Computed values

crystal, symmetry, system, method, energy of formation [eV per atom], lab value
MnGaAsTe, P-4m2, -, DFT (r2SCAN), -0.3, -
Hf1 Si1 Ta1, P4/nmm, -, DFT (r2SCAN), -0.7, -
B1 Eu2 N3 Sr1, P4/mmm, -, DFT (r2SCAN), -1.2, -
Ba5 Co2 Nb2 O14, P-3m1, -, r²SCAN+U, -2.7, -
K2 Pt3, P6_3/mmc, -, r²SCAN+rVV10, -0.1, -
Br1 La1 Mg1 Sn1, P-3m1, -, r²SCAN+rVV10, -1.2, -
La1 Mn2 Ni3, P6/mmm, -, DFT (r2SCAN), -0.2, -
Au1 Na3 P2, C2/c, no spin, DFT (PBE), -0.4, -
Fe1 K1 Se2, C2/c, -, r²SCAN+rVV10, -0.9, -
Rb2Cu2TiS4, P42/mcm, -, r²SCAN+rVV10, -1.2, -
chalcopyrite TlCuS2, I-42d, -, r²SCAN+rVV10, -0.3, "formation enthalpy -0.2555 eV/atom (298 K, EMF with liquid electrolyte)"
Ni1 O2 Rb2, I4/mmm, -, r²SCAN+rVV10, -1.3, -
Ni1 Sb1 Tb1, P6_3/mmc, -, DFT (r2SCAN), -0.9, -
Rb2PdF4, P4/mmm, -, DFT (r2SCAN), -2.4, -
K2 P3, Fmmm, -, DFT (r2SCAN), -0.6, -
HfW2O8, P2, -, r²SCANh, -2.6, -
Co2 Ga1 Mn4 Si1, C2, -, DFT (r2SCAN), -0.2, -
Al3 Ru1 Si2 Y3, P-62m, -, DFT (r2SCAN), -0.8, -
Ir1 Ni1 O6 Sr2, Fm-3m, -, DFT (r2SCAN), -1.9, -
Cs2 Pb2 S3, R-3m, -, r²SCAN+rVV10, -0.9, -
Cl6 Co1 Cr1 Rb1, Cm, -, r²SCAN+U, -1.4, -
Fe1 Ni1 P1, P-62m, -, DFT (r2SCAN), -0.4, -
NaAgFe2O4, P63/mmc, -, r²SCAN+U, -1.5, -
Li3FeN2, Ibam, -, DFT (PBE), -0.4, -